- YTaO$_4$ in P$\bar{4}$m2, at a pressure of 12 GPa: r²SCAN0 theoretical smallest direct gap 5.388 eV [experiment: YTaO4 (C2/c) at ambient pressure: optical gap 5.0 eV (single crystal, absorption edge from Tauc plots of polarized transmittance)]
- ordered In$_{0.5}$Al$_{0.5}$P$_{0.25}$As$_{0.75}$ in Cm, -1.6% uniaxial deformation along [010]: DFT (PBEsol) energy relative to the unstrained cell 1.868 meV/atom, uniaxial stress, positive in tension -1.512 GPa
- Ta$_2$VC$_3$ in P$\bar{3}$m1: PET-OMat-S (machine-learned potential) elastic constant C44 216.3 GPa, Poisson's ratio (Hill average) 0.239, longitudinal speed of sound in a polycrystal 6.819 km/s, transverse speed of sound in a polycrystal 3.994 km/s, elastic Debye temperature 601.5 K
- HfZr2O6 in C2, -1% uniaxial strain along [001]: DFT (PBE) electron effective mass 0.64 m_e
- CoPS$_4$, atomically thin sheet: DFT (PBEsol) ionization potential 5.7 eV
- MnCoAgSn in F-43m, +1.6% uniaxial strain along [111]: SCAN (remark: doubtful) volume 16 Å³/atom
- TiWRuAl$_2$ in I4mm, +2% uniaxial deformation along [100]: r2SCAN meta-GGA (remark: doubtful) energy relative to the unstrained cell 1.607 meV/atom
- InGaMgO$_4$ in R3m: MACE-MPA-0 (machine-learned potential) formation energy -2.2 eV/atom